Computed values

Formula	Space group	System	Functional	Volume per atom [Å³ per atom]	experiment
D022-MgAl3	-	-	OFR2	17.2	-
orthorhombic IrAsTe	Pmn21	(100) plane strained biaxially by +2%	PBEsol	20.8	-
Ba2CaWO6	C2/m	+2% uniaxial strain along [001]	r2SCAN	15.0	unstrained Ba2CaWO6 (I4/m): volume 14.76 Å³/atom (diffraction)
monoclinic Sb4O2S2TeSe	Cm	under uniaxial strain of -1% in the [010] direction	PET-OMat-S+D3(BJ) (machine-learned potential)	22.8	-
RuNi2Al3	P4/mmm	-	PET-OMAD-S (machine-learned potential)	12.3	-
rhombohedral BaLaTe2	R-3m	-	MACE-MPA-0 (machine-learned potential)	38.1	-
trigonal MoRuIrO6	P3m1	(0001) plane strained biaxially by +0.5%	HSE06	9.6	-
hexagonal Ag3In	P-6m2	-	GAM	20.6	Ag3In (Pm-3m): volume 17.79 Å³/atom (diffraction)
LaPtSi	I41md	-	MACE-MPA-0 (machine-learned potential)	22.6	-
ZrMo2SiC4	P3m1	-1% biaxial strain in the (10-10) plane	PBEsol	12.5	-
cubic SrSc2Se4	Fd-3m	-	PBEsol	28.1	-
monoclinic Au2HgSiS3Se	Cm	-	MACE-MPA-0 (machine-learned potential)	25.2	-
trigonal Ti2CrN	P-3m1	-	PET-OMat-S (machine-learned potential)	12.5	-
monoclinic Ta2W2Mo	C2/m	-	HSE06	16.5	-
KTlH2Br4	I422	-	vdW-DF2	30.4	-
orthorhombic Mg6AlSn	Amm2	-	HISS	21.9	-